Measurements on unstrained SiC (6H, P63mc) find an electron mass of 0.69 m_e. When 6H-carborundum (P63mc) (under +1.8% shear between [11-20] and [0001]) is calculated with GFN1-xTB (tight binding) (remark: doubtful), the electron band mass is 0.62 m0.
We ran PBE on SrCuF3 (P2/m) and found that its electron band mass is 0.96 m0.
When Si3GeO8 (Pmmm) (+0.5% [100] uniaxial strain) is calculated with LDA, the electron band mass is 0.50 m0.
When Ba4PbO5 (I4/mmm) is calculated with PBE, the electron band mass is 0.29 m0.
When CdZn3Se2Te2 (Pm) (at 1 GPa) is calculated with r2SCAN, the electron band mass is 0.11 m0.
When MgZn4O5 (C2/m) (+0.75% uniaxial strain along [001]) is calculated with r2SCAN, the electron band mass is 0.24 m0.
When Ta2Nb4O15 (Cm) is calculated with PBEsol (remark: doubtful), the electron band mass is 1.46 m0.
We ran PBE on Ga4PAs2Sb (I-42m) (remark: doubtful: the gap is so narrow that the bands may be inverted) and found that its electron band mass is 0.02 m0.
When WMo3Te8 (Pmm2) is calculated with r²SCAN+rVV10 (remark: doubtful), the electron band mass is 0.48 m0.
When zirconium(IV) iodide (ZrI4) (P-43m) (-2% equibiaxial strain in (001)) is calculated with rev-vdW-DF2 (remark: doubtful), the electron band mass is 1.84 m0.
We ran r2SCAN on Mg2ZnO3 (P-6m2) ((0001) biaxial strain, ε∥ = +1%, ε⊥ = 0) and found that its electron band mass is 0.32 m0.
We ran PBEsol on GeSi2O6 (C2) (+1.2% uniaxial strain along [001]) and found that its electron band mass is 0.53 m0.
When Sc2GeSiO7 (Cm) is calculated with optB88-vdW, the electron band mass is 2.30 m0.
When Sr2PbTiO6 (I4/m) is calculated with PBE, the electron band mass is 0.39 m0.
As measured, C (Fd-3m) has an electron mass of 0.386 m_e (diamond, single crystal, conductivity, time-resolved cyclotron resonance). When cubic diamond (carbon) is calculated with r2SCAN, the electron band mass is 0.38 m0.
When GeZr2O6 (P-3m1) is calculated with PBE, the electron band mass is 1.10 m0.
We ran PW91 on Mg3Zn5O8 (Pm) (+2% [001] uniaxial strain) and found that its electron band mass is 0.24 m0.
When InBN2 (P3m1) is calculated with revPBE, the electron band mass is 0.15 m0.
When Ga3AlP4 (P3m1) (+2% strain along the [0001] axis, no transverse cell relaxation) is calculated with LDA, the electron band mass is 0.28 m0.
Measurements on Bi2O2Se (tetragonal anti-ThCr2Si2 type, I4/mmm) at ambient pressure find an electron mass of 0.17 m_e (single crystal, in the basal plane, Shubnikov-de Haas). We ran r²SCAN+D3(BJ) on bismuth oxyselenide (Bi2O2Se) (I4/mmm) (under 4.5 GPa) and found that its electron band mass is 0.18 m0.
When WTeMoO9 (P3m1) (under +4.5% shear between [0001] and [1-100]) is calculated with PBE (remark: doubtful), the electron band mass is 0.83 m0.
When Ga8Se5S3 (P3m1) is calculated with r²SCAN+D3(BJ)-ATM, the electron band mass is 0.23 m0.
We ran revPBE on CaScBiTe2Se2 (P2/m) (remark: doubtful) and found that its electron band mass is 0.47 m0.
When Ge4SSe3 (Pm) ((001) biaxial strain, ε∥ = +3.6%, ε⊥ = 0) is calculated with LDA, the electron band mass is 0.26 m0.